DFT results

Q: What does r²SCAN+U give for Ba3Fe2O8Ti (Ama2)?
A: The cell volume per atom is 14.4 Å³/atom.

Q: What does r²SCAN give for ErCuSi (P63/mmc)?
A: The cell volume per atom is 17.9 Å³/atom.
Experimentally, it has a volume of 17.96 Å³/atom (diffraction).

Q: What does r²SCAN give for HoGa2 (P6/mmm)?
A: The cell volume per atom is 20.4 Å³/atom.
In the lab, it shows a volume of 20.51 Å³/atom (diffraction).

Q: What does r²SCAN give for CaPd4Si2 (P4_2/mnm)?
A: The cell volume per atom is 16.3 Å³/atom.

Task: estimate the r²SCAN result for InLaO4Sr (Pca2_1).
Answer: cell volume per atom 15.6 Å³/atom

Task: estimate the r²SCAN result for As2Hf (P4/nmm).
Answer: cell volume per atom 18.9 Å³/atom

Q: What does r²SCAN give for Ge3La4 (I-43d)?
A: The cell volume per atom is 29.6 Å³/atom.

Q: What does r²SCAN give for half-Heusler NiSnTi?
A: The cell volume per atom is 17.2 Å³/atom.
In experiments on it, the volume is 17.47 Å³/atom (diffraction).

Task: estimate the r²SCAN result for Fe3Zn2 (P-1).
Answer: cell volume per atom 12.5 Å³/atom

Task: estimate the r²SCAN result for EuMnO4Sr (I4mm).
Answer: cell volume per atom 12.8 Å³/atom

Task: estimate the r²SCAN result for GaNiTa4 (P4/mcc).
Answer: cell volume per atom 16.2 Å³/atom

Task: estimate the r²SCAN result for As2CaNi2 (I4/mmm).
Answer: cell volume per atom 16.3 Å³/atom

Task: estimate the r²SCAN+rVV10 result for defect chalcopyrite Ga2MnS4.
Answer: cell volume per atom 21.4 Å³/atom
Measurements on Ga2MnS4 (C2/c) find a volume of 20.77 Å³/atom (diffraction).

Q: What does r²SCAN+rVV10 give for SbSc2Y (Cmcm)?
A: The cell volume per atom is 25.4 Å³/atom.

Q: What does r²SCAN give for In31N32V (Pm-3m)?
A: The cell volume per atom is 12.5 Å³/atom.

Task: estimate the r²SCAN result for AlCuSc (Amm2).
Answer: cell volume per atom 16.2 Å³/atom